When InAlP2 (I-42d) is calculated with hybrid DFT (HSE06), the theoretical least direct gap is 2.34 eV and the theoretical band gap with spin-orbit coupling is 2.32 eV. When Al0.5In0.5P (alloy, F-43m) is measured, the smallest direct gap is 2.69 eV (film, 5 K) and the smallest direct gap is 2.61 eV (film, 6e+17 carriers per cm³, p-type cladding layer in laser structure, photoreflectance).
We ran DFT (r2SCAN) on LaScNi<sub>4</sub> (F-43m) and found that its density is 7.80 g/cm³, its cohesive energy is 4.75 eV/atom and its states at Fermi level is 0.38 per eV per atom.
When a (103)-oriented surface of PaCo<sub>2</sub>Si<sub>2</sub> (I4/mmm) is calculated with DFT (r2SCAN), the surface energy is 1.88 J/m².
We ran DFT (r2SCAN) on Cu9Al (Pmmn) (element: Al) and found that its surface energy of the lowest termination of the easiest face is 1.02 J/m².